First-principles data

formula  space group  system  theory  calculated bandgap [eV]  experimental value
Mg<sub>4</sub>Rb<sub>2</sub>KCsP<sub>4</sub>  I4mm, no. 107  +2% equibiaxial strain in (100)  HSE06 hybrid DFT  2.08  -
Pd<sub>2</sub>Ta  I4/mmm, no. 139  -  WC  0.00  -
Pb<sub>5</sub>SSe<sub>2</sub>Te<sub>2</sub>  R-3m, no. 166  -  DFT-LDA  0.40  -
Zn<sub>6</sub>CuPd<sub>2</sub>  P-62m, no. 189  -  vdW-DF3-opt2  0.00  -
CuAgHgSnSe2Te2  C2  -  r2SCAN meta-GGA  0.00  -
AuPdSrSiGe  C2, no. 5  -  HSE06 hybrid DFT  0.00  -
Ni3In  P63/mmc  +3% biaxial strain in the (11-20) plane  PBEsol+DMFT  0.00  unstrained Ni3In (P63/mmc): band gap = 0 eV (a metal, no gap)
PdIrO<sub>4</sub>  Cmmm, no. 65  +0.75% equibiaxial strain in (001)  HSE06 hybrid DFT  0.00  -
AlIn<sub>3</sub>N<sub>3</sub>As  Pm, no. 6  -  HSE06 hybrid DFT  0.00  -
In3Al2As3Sb2  R3m  +1.5% biaxial strain in the (10-10) plane  HSE06 hybrid DFT  0.00  -
AlN  Fm-3m  at 15 GPa  r2SCANh  6.64  AlN (adamantine, P63mc) at ambient pressure: band gap = 6.2 eV (300 K)
antifluorite sodium sulphide  -  -  TPSS  2.66  -
HgZn2Te3  P3m1  +1.2% shear strain between [1-100] and [11-20]  HSE06 hybrid DFT  1.04  -
rocksalt strontia  Fm-3m, no. 225  +1% [110] uniaxial strain  DD-PBE0  5.53  unstrained SrO (Fm-3m): band gap = 5.7 eV
ScK<sub>2</sub>SbTe<sub>3</sub>S  Pm, no. 6  -  HSE06 hybrid DFT  1.91  -
MoRe<sub>2</sub>S<sub>4</sub>SeTe  Cm, no. 8  -  HSE06+D3(BJ)  0.69  -